Simulation summary

Calculations on Co₂Ag₂In₃Sb₃ (#156) with HSEsol+SOC yield a theoretical band-gap energy of 0.00 eV.
Calculations on Ti2Ni4CdGa (P4/mmm) (on the lattice of Ti2Ni4InGa) with HSEsol (remark: doubtful: it relaxed to a cell whose proportions differ from the given one's by over 8%) yield a N(E) within ~0.2 eV of E_F of 0.555 states/eV per atom.
Calculations on Mg2SnO4 (C2/m) with MACE-MPA-0 (machine-learned potential) yield an E_f of -2.35 eV atom⁻¹.
Calculations on K2AuAgTe2 (C2/m) with PET-OMat-S (machine-learned potential) yield a bulk modulus K of 12 GPa.
With rVV10, we obtain for PbCl₂F₃I (#64) (under 0.5 GPa) a calculated density of 5.123 g/cm^3, a ⟨d_NN⟩ of 2.339 Å and a mean bond length between the Pb site and its 3 nearest neighbours of 2.212 Å.
Calculations on Ru₂LaBaO₆ (#123) with MS-B86bl yield a N(E) within ~0.2 eV of E_F of 0.413 states/eV per atom, a DOS spin polarization near E_F of -78.16 % and a maximum atom-resolved spin moment of 1.068 μB.
Calculations on CsRbSn2O3 (R-3m) (+3.6% shear strain between [1-100] and [0001]) with HSE yield a ⟨d_NN⟩ of 2.360 Å, a shortest O–neighbor distance in the first coordination shell of 2.047 Å and a maximum first-shell O–neighbour separation r_max of 2.056 Å.
With HSE, we obtain for NiPt₂Ir₃ (#12) an E_f of 0.07 eV atom⁻¹.
With GGA-PBEsol, we obtain for Cu3Ga2Sb (P4/mmm) a volume per atom of 15.4 Å³ per atom.
Calculations on Ba2SrY3Ag3Al3 (Imm2) with BLYP (remark: doubtful: it includes the strain energy of another functional's geometry) yield an E_f of -0.26 eV atom⁻¹.
With r²SCAN, we obtain for Ti4CdC2As (P-6m2) (on the lattice of Hf4CdC2As) a ⟨d_NN⟩ of 2.421 Å and a mean bond length between the Ti site and its 3 nearest neighbours of 2.233 Å.
Calculations on Al₄SiO₈ (#12) (-3.6% biaxial (001) strain at constant perpendicular cell length) with GGA-PBEsol yield a theoretical lowest direct bandgap of 5.381 eV. As measured, unstrained Al4SiO8 (mullite, Pbam) has a band gap of 7.7 eV (single crystal, electron energy loss).
With r²SCAN, we obtain for Cu₂RhTi (#139) (+3% strain along [100], no Poisson relaxation) a N(E) within ~0.2 eV of E_F of 0.426 states/eV per atom, an average Fermi velocity of 3.826 10⁵ m/s and a σ_uniaxial (tensile > 0) of 7.061 GPa.
With HSE, we obtain for CuAu₃ (#221) an average Fermi velocity of 10.07 10⁵ m/s.
Calculations on Co₇Rh (#225) (under biaxial strain of +3% in the (001) plane) with PBEsol+DMFT yield a largest long-lived d-shell local moment in the paramagnetic state of 0.940 μB, a maximum instantaneous local moment of a d shell of 1.668 μB and a quasiparticle mass enhancement of 2.342.
With rev-vdW-DF2, we obtain for SnZrHfS₃Se₃ (#8) a volume per atom of 24.2 Å³ per atom.
Calculations on PdLaSb (#194) with HSE yield a theoretical band-gap energy of 0.00 eV.
With r²SCAN, we obtain for tetragonal SnSrO₃ (#140) (uniaxially strained by -3.6% along [110]) (remark: doubtful) a hole conductivity effective mass (directional harmonic mean) of 1.472 m₀.
With MS2, we obtain for PbSr₅Te₆ (#162) a theoretical band-gap energy of 2.29 eV.
With r²SCAN, we obtain for SrCuF4 (I4/mcm) an a-axis length of 5.658 Å, a length of lattice vector c of 10.62 Å, a calculated density of 4.439 g/cm^3 and a ⟨d_NN⟩ of 1.994 Å. When it is measured, a = 5.643, c = 10.672 Å (diffraction).
With HISS, we obtain for C4H6N4O3Se2 (P-1) (-0.8% biaxial strain in the (100) plane) a theoretical band-gap energy of 4.64 eV.
With r2SCAN+rVV10, we obtain for SnZrSe₄ (#44) an a-axis length of 3.804 Å, a b lattice parameter of 5.617 Å, a length of lattice vector c of 14.92 Å, a calculated density of 5.478 g/cm^3 and a ⟨d_NN⟩ of 2.594 Å.
With HSE, we obtain for distorted 1T-NbTe₂ (under biaxial strain of +4.5% in the (010) plane) a theoretical band-gap energy of 0.00 eV. Experiment gives unstrained NbTe2 (C2/m) a band gap of 0 eV (a metal, no gap).
Calculations on tetragonal InTe (#140) (uniaxially strained by +2.4% along [001]) with r²SCAN yield a strong-absorption onset (α = 10 μm⁻¹) of 1.852 eV, a reflectivity at 589 nm of 41.29 %, an index of refraction n for 589 nm light of 4.494, an extinction coefficient at 589 nm of 0.661, an index of refraction n for 193 nm light of 1.028 and an extinction coefficient at 193 nm of 2.125.
Calculations on Cs2FeSe2 (Ibam) with r2SCAN+rVV10 yield a maximum atom-resolved spin moment of 3.448 μB.
With evGW0@r2SCAN, we obtain for C₂H₂Cl₄ (#14) (under 2 GPa) a theoretical band-gap energy of 8.47 eV.
Calculations on BiAgRbCs (#40) with optB88-vdW yield a ΔE (vs. P21/m phase) of 7.06 meV atom⁻¹.
With SOGGA, we obtain for PdNiInSn (P4mm) (-1.2% uniaxial strain along [001]) a volume per atom of 16.9 Å³ per atom.
Calculations on FeMnRb₂C₆N₆ (#225) with r²SCAN yield a magnetic moment of 0.06 μB per atom.
Calculations on SnRb₂H₅F (#107) with HSE yield a bulk modulus K of 14 GPa.
Calculations on Pb₂CoLa (#63) with MS2 yield a theoretical band-gap energy of 0.00 eV.
With rev-vdW-DF2, we obtain for SnSeTe (#164) a volume per atom of 28.1 Å³ per atom.